WC predicts that InPO4 (I-4) has a hole mass (harmonic mean over directions) of 3.106 m_e, a shear modulus (Hill average) of 6.42 GPa, a Young's modulus (Hill average) of 17.33 GPa, an elastic constant C11 of 33.27 GPa and an elastic constant C12 of 4.23 GPa.
OFR2 predicts that ScInSe2O6F2 (Pm) has a hole mass (harmonic mean over directions) of 1.901 m_e.
DFT (LDA) predicts that ScTi2N3 (Immm) has a density of states within about 0.2 eV of the Fermi level of 0.351 states/eV per atom.
PET-OMAD-S (machine-learned potential) predicts that ScPdSi (Pnma) has a shear modulus (Hill average) of 64.42 GPa, a Young's modulus (Hill average) of 165.9 GPa, a Poisson's ratio (Hill average) of 0.288, a longitudinal speed of sound in a polycrystal of 5.913 km/s, a transverse speed of sound in a polycrystal of 3.228 km/s and an elastic Debye temperature of 424.8 K. In the lab, it shows a Debye temperature of 354 K (orthorhombic TiNiSi type, calorimetric, heat capacity).
DFT (r2SCAN) gives Mo3Cu (Pm-3n) a theoretical band gap of 0.00 eV.
rVV10 gives Sn2PtS5Se (P3m1) (remark: without LO-TO splitting) a highest zone-center phonon of 326 cm⁻¹.
DFT (r2SCAN) gives Cs4TlI4Cl (I4) (+0.8% uniaxial strain along [100]) (remark: without LO-TO splitting) a highest zone-center phonon of 105 cm⁻¹.
DFT (LDA) gives GeSnO (P3m1) a density of states within about 0.2 eV of the Fermi level of 0.516 states/eV per atom and a mean Fermi velocity of 6.617 10⁵ m/s.